Computed values

Formula  Symmetry  System  Method  Remark  Result  measured
sodium  Im-3m  -  r²SCAN  -  volume 38.5 Å³ per atom  volume 37.98 Å³/atom (78 K, diffraction)
InBNP  P3m1  on the lattice of GaBNP  GGA-PBE  -  elastic constant C33 590.6 GPa; elastic constant C44 7.49 GPa; Poisson's ratio (Hill average) 0.406  -
zirconium diselenide  Fm-3m  -  GGA-PBE  -  lowest optical phonon at the zone centre (negative if imaginary) 114.7 cm⁻¹  -
α-LiAlO2  R-3m  on the lattice of LiNiO2  revPBE  -  calculated smallest direct gap 5.646 eV  -
Tm3Co11B4  P6/mmm  -  GGA-PBE  4f levels left out  calculated gap between filled and empty bands at the mesh's k-points, which can be wider than the band gap (0 if under 0.1 eV) 0.00 eV  -
Ag3Cu3Sn2  Pm  under uniaxial strain of +3% in the [100] direction  GGA-PBE  -  longest distance from Ag to its first shell of neighbours 3.354 Å; mean transverse strain -1.259 %  -
MgZn3O4  P3m1  -3.6% equibiaxial strain in (11-20)  GGA-PBEsol  -  lattice constant a 3.201 Å; lattice constant c 19.98 Å; density 5.133 g/cm³; mean distance to the nearest neighbour 1.957 Å; shortest distance from Zn to its first shell of neighbours 1.959 Å; longest distance from Zn to its first shell of neighbours 1.980 Å  -
GeSi2N4  P21/m  +1% biaxial strain in the (100) plane  GFN1-xTB (tight binding)  -  calculated smallest direct gap 3.765 eV  -
NaZn2Ge2  I4/mmm  under uniaxial strain of -2% in the [001] direction  GGA-PBEsol  without LO-TO splitting  highest zone-center phonon 262 cm⁻¹  -
Ti2Ir3Pt3B2  P4mm  -  MACE-MPA-0 (machine-learned potential)  -  volume 14.7 Å³ per atom  -
face-centered cubic copper  -  under uniaxial strain of +2.4% in the [111] direction  EAM (force field)  -  volume 12.0 Å³ per atom  unstrained Cu (Fm-3m): volume 11.81 Å³/atom (diffraction)
FePt2Ni  P4/mmm  -  LDA  -  magnetic moment 1.14 μB per atom  -
Sr2MgSn2O7  P-421m  -  rigid-ion Morse (force field)  -  lowest optical phonon at the zone centre (negative if imaginary) -113.3 cm⁻¹  -
sodium niobate  R3m  applied [1-100]–[11-20] shear of +4.5%  GGA-PBEsol  -  mean distance to the nearest neighbour 2.009 Å; shortest distance from Nb to its first shell of neighbours 1.863 Å; longest distance from Nb to its first shell of neighbours 2.145 Å  -
NiBrCl  Cc  -  rev-vdW-DF2  -  mean distance from the Ni site to its 4 nearest neighbours 2.249 Å  -
WSTe  P-3m1  P-3m1 chemical order, 15% hetero-pairs  SevenNet-l3i5+D3(BJ) (machine-learned potential)  -  energy relative to the P-3m1 order with 10% unlike pairs -14.34 meV/atom  -
Fe3Pt2Ni5  C2/m  +1.5% equibiaxial strain in (001)  EAM (force field)  -  energy relative to the unstrained cell 2.211 meV/atom; mean in-plane stress, positive in tension 1.909 GPa  -
MnMoS3  P21/m  -  MACE-MPA-0 (machine-learned potential)  not the ground state  volume 17.6 Å³ per atom  -
HfTi3O8  C2/m  -0.8% uniaxial strain along [001]  PET-OMat-S (machine-learned potential)  -  energy relative to the unstrained cell 0.317 meV/atom; uniaxial stress, positive in tension -1.104 GPa  -
Pt2GeSi  P4mm  -  GGA-PBE  doubtful: it includes the strain energy of another functional's geometry  formation energy -0.46 eV per atom  -
hcp iron  P63/mmc  +3% axial strain along [11-20] at fixed cross-section  PW91  doubtful  density of states within about 0.2 eV of the Fermi level 1.335 states/eV per atom; mean Fermi velocity 3.416 10⁵ m/s; energy relative to the unstrained cell 14.52 meV/atom; uniaxial stress, positive in tension 13.83 GPa  -
InGa2AlO6  Cm  +1.5% biaxial strain in the (010) plane  GGA-PBEsol  -  volume 11.3 Å³ per atom  -
Ta2MoGa  Fm-3m  -  r²SCAN  -  formation energy -0.03 eV per atom  -
PtFeNi6  Cmmm  -  r²SCAN  -  volume 11.4 Å³ per atom  -
CrBr3  -  sheet  HSEsol  -  magnetic moment 0.75 μB per atom  -
TaNb3C3  R3m  +1.5% equibiaxial strain in (0001)  r²SCAN  -  density of states within about 0.2 eV of the Fermi level 0.307 states/eV per atom; energy relative to the unstrained cell 9.597 meV/atom; mean in-plane stress, positive in tension 7.978 GPa  -
In4SbAlAs5P  Cm  -  GGA-PBE  -  density 4.897 g/cm³; mean distance to the nearest neighbour 2.596 Å; lattice constant a 19.36 Å; lattice constant b 4.293 Å; lattice constant c 8.664 Å; β of the conventional cell 107.4 °  -
1T-platinum ditelluride  -  -  LDA  -  volume 23.7 Å³ per atom  volume 24.43 Å³/atom (diffraction)
RuCo2NiSi8  R3m  under uniaxial strain of -3% in the [0001] direction  GGA-PBE  -  density of states within about 0.4 eV of the Fermi level 0.342 states/eV per atom; energy relative to the unstrained cell 8.447 meV/atom; uniaxial stress, positive in tension -6.162 GPa  -
SrSnO3  Imma  -  r²SCAN  doubtful: it includes the strain energy of another functional's geometry  formation energy -2.50 eV per atom  -
Al2InGaO6  R3  -  SevenNet-l3i5 (machine-learned potential)  -  elastic constant C44 82.68 GPa; Poisson's ratio (Hill average) 0.297; longitudinal speed of sound in a polycrystal 7.612 km/s; transverse speed of sound in a polycrystal 4.088 km/s; elastic Debye temperature 628.7 K  -
CaHgOS  P63mc  biaxially strained by +1.6% in the (0001) plane, cell otherwise fixed  r²SCAN  without LO-TO splitting  highest zone-center phonon 512 cm⁻¹  -